First-principles data

Crystal, Space group, System, lab value, Method, Result
Fe₃Al₂B₂, Cmmm, -, -, DFT (PBEsol), lattice constant a 2.891 Å; cell length b 16.43 Å; c 2.828 Å; D_calc 6.009 g/cm³; average nearest-neighbor distance 2.101 Å
SrHg₂InBi, C2/m, -1% biaxial strain in the (010) plane, -, r2SCAN meta-GGA, lattice constant a 12.68 Å; cell length b 5.214 Å; c 10.10 Å; D_calc 9.238 g/cm³; average nearest-neighbor distance 2.981 Å; minimum first-shell coordination distance d_min of Sr 3.301 Å
Hf₈Si, I4/mmm, -, -, r2SCAN meta-GGA, lattice constant a 9.382 Å; c 4.274 Å; D_calc 12.85 g/cm³; average nearest-neighbor distance 3.039 Å
C₁₄H₂₄N₂NiO₁₅P₄, C2/c, -2% biaxial strain in the (001) plane, -, r2SCAN+rVV10, lattice constant a 18.24 Å; cell length b 17.04 Å; c 7.315 Å; D_calc 1.971 g/cm³; average nearest-neighbor distance 1.171 Å; minimum first-shell coordination distance d_min of N 1.331 Å
C₇H₉NO₂Se, P1, +1.2% uniaxial strain along [001], -, HSE06+D3, lattice constant a 5.170 Å; cell length b 8.331 Å; c 10.01 Å; D_calc 1.803 g/cm³; average nearest-neighbor distance 1.186 Å; minimum first-shell coordination distance d_min of N 1.022 Å
HfZrSi₄C₆, Cm, -, -, r2SCAN meta-GGA, lattice constant a 5.578 Å; cell length b 9.891 Å; c 5.577 Å; D_calc 5.208 g/cm³; average nearest-neighbor distance 1.929 Å; conventional-cell β 109.8 deg
orthorhombic AgCNS, -, -2% uniaxial strain along [001], "AgCNS (Pnnm): a = 7.043, b = 11.219, c = 4.083 Å (diffraction, on the paper's own axes); unstrained AgCNS (C2/c): density = 3.746 g/cm³", r2SCAN meta-GGA, lattice constant a 6.986 Å; cell length b 11.29 Å; c 4.025 Å; D_calc 3.473 g/cm³; average nearest-neighbor distance 1.539 Å; minimum first-shell coordination distance d_min of C 1.172 Å
GeSi₅, P2/c, +2% biaxial strain in the (001) plane, -, HSE06 hybrid DFT, lattice constant a 5.585 Å; cell length b 5.585 Å; c 8.560 Å; D_calc 2.803 g/cm³; average nearest-neighbor distance 2.383 Å; minimum first-shell coordination distance d_min of Ge 2.416 Å